In the lab, unstrained CuAlTe2 (I-42d) shows a band gap of 2.06 eV.
Task: estimate the r²SCAN result for copper aluminum ditelluride (CuAlTe<sub>2</sub>) in I-42d (+3% (001) biaxial strain, out-of-plane dimension fixed).
Answer: calculated energy band gap 1.3 eV

Q: What does HSE give for NiGaF6 in R-3 (spins alternating (10-11) planes) (remark: doubtful: the cells may be in different spin or electronic states, so their differences needn't come from the stated change)?
A: The calculated energy band gap is 2.9 eV.

Q: What does r2SCANh give for Al<sub>2</sub>Ga<sub>4</sub>PSb<sub>5</sub> in R3 (-4.5% (10-10) biaxial strain, out-of-plane dimension fixed)?
A: The calculated energy band gap is 0.8 eV.

Experimentally, TaSe2 (P63/mmc) has a band gap of 0 eV (a metal, no gap).
Q: What does HSE06+D3(BJ) give for tantalum diselenide (TaSe<sub>2</sub>) in Fmm2?
A: The calculated energy band gap is 0.0 eV.

Q: What does GGA-PBEsol give for a free-standing 2D crystal of ordered GeS<sub>1.5</sub>Te<sub>0.5</sub> (+0.8% equibiaxial in-plane strain)?
A: The calculated energy band gap is 0.0 eV.

Q: What does HSE give for Cl<sub>5</sub>STl<sub>2</sub>V in I4mm?
A: The calculated energy band gap is 2.0 eV.

Task: estimate the rev-vdW-DF2 result for CuMo<sub>2</sub>Nb<sub>3</sub> in P4/mmm.
Answer: calculated energy band gap 0.0 eV

Task: estimate the GGA-PBEsol result for Cs<sub>2</sub>Ge<sub>2</sub>PbTe<sub>4</sub> in C2/m.
Answer: calculated energy band gap 0.6 eV